Calculated properties

## WMoSe2Te2 (Pmn2_1, No. 31), 2D sheet, 1 layer
LDA results
remark: doubtful
CBM depth below vacuum: 4.8 eV

## Au3Ag (R-3m, No. 166), neutral Au monovacancy (VAu) (site 1 of 4), 32-atom cell
PBEsol results
avg. 1NN radial relaxation around the defect (+ outward, − inward): -0.030 angstrom
displacement d_max of the most displaced host atom: 0.069 angstrom

## B2 nickel monoaluminide (Pm-3m, No. 221), Ga at the Al position (GaAl), 6.25% Ga
r2SCAN results
lattice parameter along the a axis: 2.862 angstrom
mean dopant-site bond length (CN = 8): 2.482 angstrom
relative variation of the volume per atom: 0.106 %

## TaW3S8 (Pmm2, No. 25)
PBE+D3(BJ) results
density of states within about 0.4 eV of the Fermi energy: 0.217 states/eV per atom

## Cd6SeTe5 (Cm, No. 8)
LDA results
conduction-band effective mass: 0.05 m0

## CoCuAl3 (P3m1, No. 156)
SevenNet-l3i5 (machine-learned potential) results
bulk modulus B: 132 GPa

## Cu3Ni(111) slab (Pm-3m, No. 221), 4.1 Å film
PBEsol results
mean nearest-neighbour distance: 2.420 angstrom
extent of the slab's atomic coordinates along the surface normal: 2.075 angstrom
minimum distance between any two atoms: 2.420 angstrom

## InGa5As6 (P31m), neutral In-on-Ga antisite (site 2 of 2), 36-atom cell
HSE06@PBE results
computed widest band gap in the vicinity of the Fermi level: 0.922 eV
computed HOMO-LUMO energy gap ΔEHL: 0.922 eV

## ordered Hf0.5Zr0.5O2 (I-4m2, No. 119)
MACE-MPA-0 (machine-learned potential) results
volume: 15 A^3/atom

## Zr3GeO8 (I-42m, No. 121), Ta at the Zr position (TaZr) (4-fold site), 1 in 6
PBE results
remark: doubtful
maximum local spin moment: 0.512 μ_B

## disilicon dinitride oxide (Si2N2O) (Cmc2_1, No. 36), P at the O position (PO), 25% P
WC results
total spin magnetic moment of the cell: 1 μ_B
maximum local spin moment: 0.323 μ_B

## IrCo2 (Immm)
SevenNet-l3i5 (machine-learned potential) results
volume: 12 A^3/atom

## FeAg (P4/mmm, No. 123)
MACE-MPA-0 (machine-learned potential) results
volume: 15 A^3/atom

## L10 FeNi (P4/mmm)
PET-OMat-S (machine-learned potential) results
bulk modulus B: 171 GPa

## chalcopyrite AISe(110) slab (I-42d, No. 122), 6.4 Å film
rev-vdW-DF2 results
computed bandgap: 1.3 eV
experiment: bulk AgInSe2 (I-42d): band gap = 1.2 eV (powder, optical band gap)

## WRuIr2O8 (P2/m)
PBE results
density of states within about 0.4 eV of the Fermi energy: 0.473 states/eV per atom
enthalpy of mixing ΔH_mix from the P2/m end members WRu3O8 and WIr3O8: -7.153 meV per atom

## double perovskite barium yttrium niobate, neutral Ba monovacancy (VBa), 30-atom cell, from the pure elements
PBE results
E_f: 8.1 eV

## InGaSe2 (P-3m1), sheet, 2 layers
PBE+D3(BJ) results
E_vac − E_VBM: 5.5 eV

## chalcopyrite LiInTe2 (I-42d), Sn substituting for In, 1 in 8
PBEsol results
computed widest band gap in the vicinity of the Fermi level: 0.638 eV
computed HOMO-LUMO energy gap ΔEHL: 0.000 eV
experiment: undoped LiInTe2 (tetragonal, I-42d): band gap = 1.5 eV (direct)

## L12 Ni3Fe (Pm-3m), (111) surface, 4.0 Å film
EAM (force field) results
surface energy: 1.7 J/m²

## Ge2BiSb3Te8 (P1, No. 1), Sn at the Ge position (SnGe) (site 2 of 2), 1 in 4
PBEsol results
lattice parameter along the a axis: 4.296 angstrom
cell length b: 7.368 angstrom
c lattice constant: 13.36 angstrom
mean dopant-site bond length (CN = 6): 3.039 angstrom
relative variation of the volume per atom: 1.289 %

## Pb3SSe2 (Immm, No. 71)
HSE06@PBE results
computed bandgap: 0.8 eV

## rorisite (CaFCl) (P4/nmm)
HSE06 results
computed widest band gap in the vicinity of the Fermi level: 7.290 eV
computed HOMO-LUMO energy gap ΔEHL: 7.290 eV

## Hf2TaTiSi8 (Pm)
PBE results
remark: doubtful: it includes the strain energy of another functional's geometry
enthalpy of mixing ΔH_mix from the P21/m end members HfTiSi4 and HfTaSi4: -3.667 meV per atom

## Re3Ir(100) slab (I4/mmm, No. 139), 5.8 Å film
PBE results
E_vac − EF: 5.1 eV

## TiAuAg2 (P4/mmm, No. 123)
SevenNet-0 (machine-learned potential) results
remark: doubtful: it relaxed to a cell whose proportions differ from the given one's by over 8%
volume: 18 A^3/atom

## copper chromium diselenide (CuCrSe2) (R3m, No. 160), (11-20) face, 7.4 Å film
PBEsol results
density of states within about 0.2 eV of the Fermi energy: 0.242 states/eV per atom
spin polarization near EF: 99.83 %
maximum local spin moment: 3.102 μ_B

## molybdenum(IV) selenide (MoSe2), Fe at the Mo position (FeMo) in a sheet, 25% Fe
PBEsol results
E_vac − E_VBM: 4.6 eV

## Au4O3S3 (C2, No. 5)
LDA results
Debye temperature (elastic): 228.1 K

## Y2In (P63/mmc), (11-20) surface, 8.0 Å film
PBE results
remark: doubtful: it includes the strain energy of another functional's geometry
surface energy: 0.9 J/m²

## InAlPSb(11-20) slab (R3m, No. 160), 6.4 Å film
PBEsol results
E_vac − E_VBM: 5.1 eV

## CdHg3I3Br5 (Pmm2), neutral Hg interstitial, 24-atom cell
HSE06@PBE results
computed widest band gap in the vicinity of the Fermi level: 2.040 eV
computed HOMO-LUMO energy gap ΔEHL: 2.040 eV